Simulation summary

compound	space group	system	theory	remark	result	experiment
AlGeNb2Si	No. 44	-	GGA-PBEsol	-	formation energy -0.37 eV per atom	-
CaMgAu2	C2/m	-	HSE	-	density of states within about 0.4 eV of the Fermi level 0.375 states/eV per atom	-
CHfNTi	No. 119	-	r²SCAN	-	lattice constant a 4.449 Å; lattice constant c 8.925 Å; density 9.487 g/cm³; mean distance to the nearest neighbour 2.205 Å	-
CdSnSb2	I-42d	-	r²SCAN	-	lowest optical phonon at the zone centre (negative if imaginary) 35.08 cm⁻¹	-
CHfN2Zr2	No. 107	-	GGA-PBEsol	-	lowest optical phonon at the zone centre (negative if imaginary) 147.7 cm⁻¹; resistivity from phonons at 300 K (in the basal plane) 10.87 μΩ cm; resistivity from phonons at 300 K (along c) 18.73 μΩ cm; electron-phonon coupling constant λ 0.454; electrons' mean free path at 300 K 8.925 nm	-
In2Se	P-3m1	-	DFT-LDA	without LO-TO splitting	highest zone-center phonon frequency 138 cm⁻¹	-
Hf2Sn	I4/mcm	-	vdW-DF-C09	-	density of states within about 0.2 eV of the Fermi level 0.416 states/eV per atom	-
wurtzite magnesium telluride	-	-	GGA-PBEsol	-	volume 33.4 Å³ per atom	volume = 32.42 Å³/atom (diffraction)
Al3InSe3Te	No. 8	-	HSE06+D3(BJ)	-	volume 26.3 Å³ per atom	-
LaPPd	No. 194	-	WC	-	lowest optical phonon at the zone centre (negative if imaginary) 57.01 cm⁻¹	-
Al2Te5	No. 87	-	r2SCAN+D4	-	mean electronic relative permittivity 10.85; long-wavelength refractive index (mean over directions) 3.294	-
Mg3ZnO4	Cmmm	at 2 GPa	PET-MAD-S 1.6 (machine-learned potential)	-	mean lattice thermal conductivity at 300 K 19.22 W/(m K); mean lattice thermal conductivity at 300 K with a single isotope of each element 20.14 W/(m K)	-